Sr2CoTcO6 (P-1, No. 2) was studied in r2SCAN+U, where its ρ equals 5.83 g/cm^3 and its energy above the convex hull of competing phases equals -27 meV per atom.
zinc blende CdSe (F-43m, No. 216) (spin polarization neglected) was studied in r2SCAN+rVV10, where its V/N equals 28 Å³ per atom. In experiments on CdSe (P63mc), the volume is 28.05 Å³/atom (diffraction).
V6Ni16Si7 (Fm-3m, No. 225) was studied in PBEsol (remark: the magnetic order is undecided), where its net magnetization equals 0.0 μB/atom.
Mg7Au (C2/m, No. 12) was studied in r²SCAN, where its net magnetization equals 0.0 μB/atom.